ordered GeTe0.25Se0.75 [R3m], under uniaxial strain of +3.6% in the [0001] direction by GGA-PBEsol => mean transverse strain -0.697 %
Re2AgGa [P4/mmm] by LAK => density of states within about 0.2 eV of the Fermi level 0.837 states/eV per atom, mean Fermi velocity 4.585 10⁵ m/s
tetragonal SrC2 [I4/mmm], +3% uniaxial strain along [001], other dimensions held by PET-OMat-S (machine-learned potential) => lowest optical phonon at the zone centre (negative if imaginary) 175.9 cm⁻¹
orthorhombic LaTaO4, shear strain of +1.2% between the [100] and [010] directions by GGA-PBE (remark: doubtful) => mean electron mass 1.19 electron masses
B4N3P [Amm2] by rVV10 (remark: doubtful) => mean electron mass 0.88 electron masses
C [Fd-3m] by PBE+SOC => volume 5.8 Å³ per atom [measured: volume 5.67 Å³/atom (293 K, diffraction)]
Gd3BWO9 [P63] by PBE+U => lattice constant a 8.700 Å, lattice constant c 5.486 Å [measured: a = 8.565, c = 5.403 Å (hexagonal, 300 K, powder XRD)]
ordered Hf0.75Zr0.25O2 [C2/m], biaxially strained by -1% in the (001) plane by DFT-LDA => mean electron mass 0.74 electron masses
Sn6N [P-31c] by GGA-PBEsol (remark: doubtful) => density of states within about 0.4 eV of the Fermi level 0.534 states/eV per atom
CdSSe4 [Pmn21] by GGA-PBE => mean electron mass 0.49 electron masses
ordered Si0.5Ge0.5 [R-3m], biaxially strained by +0.5% in the (0001) plane by GGA-PBEsol (remark: without LO-TO splitting) => top optical phonon 467 cm⁻¹ [measured: Si0.5Ge0.5 (diamond-type random alloy, Fd-3m): highest zone-centre phonon 490 cm⁻¹ (film, 300 K, Raman scattering)]
CdZn2Te3 [P3m1], +1% uniaxial strain along [1-100] by bond-order (force field) => volume 29.6 Å³ per atom
Pd5PtGe3 [Amm2] by GGA-PBEsol => lattice constant a 3.485 Å, lattice constant b 11.51 Å, lattice constant c 6.660 Å, density 11.75 g/cm³, mean distance to the nearest neighbour 2.515 Å, shortest distance from Ge to its first shell of neighbours 2.461 Å
SnCdO2 [Aem2], on the lattice of SnGeO2 by DFT-LDA => mean electron mass 0.85 electron masses
AgCuPdBi [F-43m] by PET-MAD-S 1.6 (machine-learned potential) => volume 18.0 Å³ per atom
GaAlSb2 [Cm], +4.5% shear strain between [100] and [010] by GGA-PBE => hole mass (harmonic mean over directions) 0.072 m_e, energy relative to the unstrained cell 4.502 meV/atom, shear stress 1.067 GPa
Ru2FeV [Fm-3m] by r²SCAN => net moment 1.17 μB per atom
InAuSe [Cmme] by GGA-PBE => energy of formation -0.06 eV per atom
PbNbO3 [Pm-3m] by r²SCAN => volume 13.4 Å³ per atom
GeSe2 [Ibam], on the lattice of SiSe2 by HSE06@PBE => theoretical band gap 1.61 eV [measured: unstrained GeSe2 (P21/c): band gap 2.74 eV (at an unstated temperature)]
ZrSiO4 [P-4m2] by GGA-PBEsol => volume 10.0 Å³ per atom [measured: ZrSiO4 (I41/amd): volume 10.95 Å³/atom (diffraction)]
Ca2HfMnBi4 [P-4m2] by RPBE => density of states within about 0.2 eV of the Fermi level 0.556 states/eV per atom, spin polarisation near the Fermi level -52.02 %, largest spin moment on one atom 3.865 μB
CoPtPdNi [Cmmm], uniaxially strained by +1.5% along [001], zero transverse strain by EAM (force field) => energy relative to the unstrained cell 2.703 meV/atom, uniaxial stress, positive in tension 4.395 GPa
TiMoS4 [P-6m2] by r²SCAN+D3(BJ) (remark: doubtful) => density of states within about 0.2 eV of the Fermi level 0.147 states/eV per atom
NiPdSi2 [P21/m] by SevenNet-0 (machine-learned potential) => shear modulus (Hill average) 35.81 GPa, Young's modulus (Hill average) 99.80 GPa
MnCoSn2 [Fm-3m], biaxially strained by -0.8% in the (111) plane by GGA-PBEsol (remark: not the ground state) => net moment 0.76 μB per atom
Na6S5O [P31m], -0.5% biaxial strain in the (0001) plane by GGA-PBEsol (remark: without LO-TO splitting) => top optical phonon 677 cm⁻¹
V3O4 [Fd-3m], biaxially strained by +2.4% in the (001) plane by HSE => largest spin moment on one atom 2.252 μB
Cr2Al4O9 [Pbam] by r²SCAN => largest spin moment on one atom 2.970 μB
Ti2CoCu [P4mm] by GGA-PBEsol => energy of formation -0.14 eV per atom
ScNbGe2Te2 [P4mm] by GGA-PBEsol => energy of formation -0.65 eV per atom
Ho4Mn7Sn6 [Im-3m] by GGA-PBE => lattice constant a 8.837 Å